Simulation summary

TaWO4 in Pmn21, #31; LDA; DOS within ~0.4 eV of EF: 0.379 states/eV per atom
MgBi2O5 in Cmcm, #63, P = 9 GPa; PW91; DOS within ~0.4 eV of EF: 0.272 states/eV per atom
CoAuCu in P3m1, #156; PBEsol; DOS within ~0.4 eV of EF: 0.920 states/eV per atom; max. atomic spin moment ms: 1.672 Bohr magnetons
NaVO2 in C2/m, #12; PBE; DOS within ~0.4 eV of EF: 0.527 states/eV per atom; max. atomic spin moment ms: 1.405 Bohr magnetons [experiment: ordered moment = 0.98 μB (powder, for V)]
TaNbN2 in Pmma, #51; PBE; DOS within ~0.4 eV of EF: 0.180 states/eV per atom
W3NbS4Te4 in Pm, #6, -2.4% isotropic strain within the (010) plane; rev-vdW-DF2; DOS within ~0.4 eV of EF: 0.340 states/eV per atom
TiNbN2 in C2/m, #12; PBEsol; DOS within ~0.4 eV of EF: 0.426 states/eV per atom
CrFeCuGa in P4mm, #99, P = 16 GPa; PBE; DOS within ~0.4 eV of EF: 0.820 states/eV per atom; max. atomic spin moment ms: 2.741 Bohr magnetons
lautite (CuAsS), +1% isotropic strain within the (001) plane; PBE; DOS within ~0.4 eV of EF: 0.104 states/eV per atom; strain energy Es: 0.992 meV per atom; mean in-plane stress (negative in compression): 0.826 GPa
W3MoGeSi7 in Cm, +1.2% biaxial strain in the (001) plane; r2SCAN; DOS within ~0.4 eV of EF: 0.118 states/eV per atom; strain energy Es: 6.316 meV per atom; mean in-plane stress (negative in compression): 6.151 GPa
Nb2Ti6Si7Ge in Pmmm, #47; PBEsol; DOS within ~0.4 eV of EF: 0.601 states/eV per atom
GeZr2NbO8 in P-4m2, #115, in the HfZr2NbO8 lattice; PBEsol (remark: doubtful); DOS within ~0.4 eV of EF: 0.208 states/eV per atom
CrVAs2Cl2 in P-6m2, #187, in the CrTaAs2Cl2 lattice; LDA; DOS within ~0.4 eV of EF: 0.638 states/eV per atom; degree of spin polarisation around EF: 26.62 %; max. atomic spin moment ms: 0.692 Bohr magnetons
Ga6SbBi5 in Pmm2, +2.4% uniaxial strain along [100], other dimensions held; PBEsol; DOS within ~0.4 eV of EF: 0.110 states/eV per atom; strain energy Es: 4.098 meV per atom; axial stress under uniaxial loading (tensile positive): 1.697 GPa
TaMo3As4 in Pmm2, #25; PBEsol; DOS within ~0.4 eV of EF: 0.505 states/eV per atom
Cr5B3 in I4/mcm, -3.6% uniaxial strain along [001]; r2SCAN; DOS within ~0.4 eV of EF: 0.695 states/eV per atom